Simulation summary

Cr3C2 [Cmcm] by r2SCAN → formation energy from the elements 0.0 eV per atom [observed: Cr3C2 (orthorhombic, Pnma): formation enthalpy -87.8 kJ/mol (298 K)]
CoNi7Si8 [Pm] by r2SCAN → formation energy from the elements -0.5 eV per atom
scheelite-type BaMoO4 [I41/a] by r2SCANh → formation energy from the elements -2.7 eV per atom [observed: formation enthalpy -1550 kJ/mol (scheelite, tetragonal, powder, 298.15 K, solution calorimetry)]
Li3SbS4 [Pmn21] by HSE06 → formation energy from the elements -1.0 eV per atom
Gd11BiAl20O48 [F222] by r2SCAN → formation energy from the elements -3.4 eV per atom
ScZr3 [Pm-3m] by r2SCAN → formation energy from the elements 0.1 eV per atom
Ca8Mg8(NO4)(AsO4)7F8 [C2] by r2SCAN → formation energy from the elements -2.6 eV per atom
Ba2CuScO4 [P4/mmm] by r2SCAN+rVV10 → formation energy from the elements -2.9 eV per atom
In2BiP [I-42d] by r2SCAN → formation energy from the elements -0.2 eV per atom
Rb2NaBiSe4 [I-42m] by r2SCAN+rVV10 → formation energy from the elements -0.9 eV per atom
K2CuAsSe4 [Fddd] by r2SCAN → formation energy from the elements -0.7 eV per atom
CuGeSiAs3 [Cm] by HSE06 → formation energy from the elements -0.1 eV per atom